{"compound": "HgTe (mercury(II) telluride)", "space_group": "C222, No. 21", "method": "GGA-PBEsol", "atomic volume [A^3/atom]": 30.7, "experiment": "HgTe (F-43m): volume 34.01 Å³/atom (diffraction)"}
{"compound": "Al2GaBP4", "space_group": "Pmm2, No. 25", "system": "at p = 3 GPa", "method": "MS0", "atomic volume [A^3/atom]": 17.6}
{"compound": "Mg-Sc-Ag compound MgSc2Ag", "space_group": "Fm-3m, No. 225", "method": "PET-OMat-S (machine-learned potential)", "atomic volume [A^3/atom]": 21.5}
{"compound": "Hg3PbTeSe3", "space_group": "Cm, No. 8", "method": "DFT-LDA", "atomic volume [A^3/atom]": 29.5}
{"compound": "cesium rubidium mercury fluoride (CsRbHgF6)", "space_group": "P3m1, No. 156", "method": "HSE", "atomic volume [A^3/atom]": 19.3}
{"compound": "tantalum silicide (TaSi)", "space_group": "P-6m2, No. 187", "method": "HSE", "atomic volume [A^3/atom]": 15.7}
{"compound": "SnCoCl2F4", "space_group": "P-1, No. 2", "method": "GGA-PBEsol", "atomic volume [A^3/atom]": 17.6}
{"compound": "AlB2N3", "space_group": "P3m1, No. 156", "system": "(11-20) plane strained biaxially by +2%", "method": "GGA-PBEsol", "atomic volume [A^3/atom]": 7.6}
{"compound": "vanadium gold tin carbide (V4AuSnC2)", "space_group": "P-6m2, No. 187", "method": "r²SCAN", "atomic volume [A^3/atom]": 12.9}
{"compound": "MoPd3", "space_group": "Pmmn", "method": "EAM (force field)", "atomic volume [A^3/atom]": 15.6}
{"compound": "Mn3HgSTe3", "space_group": "Amm2, No. 38", "method": "r²SCAN", "remark": "not the ground state", "atomic volume [A^3/atom]": 30.4}
{"compound": "Heusler AlCo2Nb", "space_group": "Fm-3m, No. 225", "method": "HSE03", "atomic volume [A^3/atom]": 13.2}